DFT results

| Formula | Symmetry | System | Theory | Mean atomic volume [Å^3/atom] | lab value |
|---|---|---|---|---|---|
| MgNb3 | Pm-3n | - | DFT (PBEsol) | 17.8 | - |
| Ge2HfNbO6 | I4mm, #107 | P = 6 GPa | MACE-MPA-0 (machine-learned potential) | 13.5 | - |
| Mo<sub>3</sub>TaW<sub>3</sub> | No. 8 | +1% biaxial strain in the (001) plane | DFT (PBE) | 16.4 | - |
| SnGeSi6 | P1 | P1 order with 67% unlike pairs | PET-OMat-S (machine-learned potential) | 22.4 | - |
| Sr2ZrVS6 | P-3m1 | - | SevenNet-0 (machine-learned potential) | 23.6 | - |
| AlAsIn<sub>7</sub>N<sub>7</sub> | No. 6 | - | DFT (r2SCAN) | 16.2 | - |
| O<sub>4</sub>TiZr | No. 8 | -0.8% uniaxial strain along [010] | PET-OMAD-S (machine-learned potential) | 13.3 | - |
| NiAs-type NiTe | No. 194 | - | SevenNet-0 (machine-learned potential) | 18.5 | volume = 18.15 Å³/atom (diffraction) |
| MoN<sub>2</sub>Nb | No. 164 | -3% biaxial strain in the (0001) plane | PET-MAD-S 1.6 (machine-learned potential) | 9.9 | - |
| CuNi<sub>2</sub>Sn | No. 38 | at 4.5 GPa | DFT (r2SCAN) | 12.6 | CuNi2Sn (Fm-3m) at ambient pressure: volume = 13.05 Å³/atom (diffraction) |
| rock-salt LaSb | Fm-3m | +1.5% biaxial strain in the (001) plane | DFT (r2SCAN) | 36.3 | unstrained LaSb (Fm-3m): volume = 34.17 Å³/atom (diffraction) |
| Ag4BaN2 | I41/amd | - | DFT (PBE) | 19.7 | - |